HSE06 run on SmBO3 (Pnma) finished: average volume per atom = 11 Å^3/atom; vs experiment: SmBO3 (P1): volume 11.80 Å³/atom (diffraction)
r²SCAN run on tetragonal AgPtW (P4/nmm) finished: average volume per atom = 16 Å^3/atom
r²SCAN run on cubic WBa2LiO6 (Fm-3m) finished: average volume per atom = 14 Å^3/atom
r²SCAN+rVV10 run on hexagonal Pd6Ge2Bi (P-62m) finished: average volume per atom = 16 Å^3/atom
vdW-DF3-opt2 run on YGeTe (P-3m1) finished: average volume per atom = 28 Å^3/atom
HSE06 run on CuPt-ordered Ga2AsP (R3m) finished: average volume per atom = 22 Å^3/atom
r²SCAN run on TiVN2 (R-3m), no spin finished: average volume per atom = 9 Å^3/atom
r²SCAN+rVV10 run on cubic Ti3ON3 (Pm-3m) finished: average volume per atom = 10 Å^3/atom
r²SCAN+rVV10 run on orthorhombic ScPb5KO12 (Pnma) finished: average volume per atom = 15 Å^3/atom
HSE06 run on monoclinic MgLiNaSiTe4 (Pc) finished: average volume per atom = 33 Å^3/atom
r²SCAN+rVV10 run on RaNbO3 (Amm2) finished: average volume per atom = 14 Å^3/atom
r²SCAN+rVV10 run on hexagonal MgTlLiNaSbSe4 (P6_3mc) finished: average volume per atom = 25 Å^3/atom
HSE06 run on monoclinic Sr2Si3O8 (P2_1/c) finished: average volume per atom = 14 Å^3/atom
r²SCAN run on trigonal Mg2SrBa5Si4O16 (P3m1) finished: average volume per atom = 14 Å^3/atom
r²SCAN+rVV10 run on scrutinyite (PbO2) finished: average volume per atom = 14 Å^3/atom; vs experiment: volume 13.49 Å³/atom (diffraction)
r²SCAN+U run on monoclinic FeKAs2O7 (P2_1/c) finished: average volume per atom = 15 Å^3/atom
r²SCAN run on chalcopyrite FeAgSe2 finished: average volume per atom = 24 Å^3/atom
r²SCAN+rVV10 run on LaRuSi (P4/nmm) finished: average volume per atom = 21 Å^3/atom; vs experiment: volume 20.92 Å³/atom (diffraction)
r²SCAN run on triclinic Nb12Sn7O44 (P-1) finished: average volume per atom = 12 Å^3/atom
r²SCAN run on Al2TeO6 (Pbcn) finished: average volume per atom = 9 Å^3/atom
r²SCAN+rVV10 run on CuGeAsTe (C2/m) finished: average volume per atom = 24 Å^3/atom
r²SCAN+rVV10 run on tetragonal InHgP2 (P-4m2) finished: average volume per atom = 25 Å^3/atom
r²SCAN+rVV10 run on tetragonal Ni4SrK2Ge4 (I4/mmm) finished: average volume per atom = 21 Å^3/atom
r²SCAN run on monoclinic HfCr2InK2S8 (C2/m) finished: average volume per atom = 25 Å^3/atom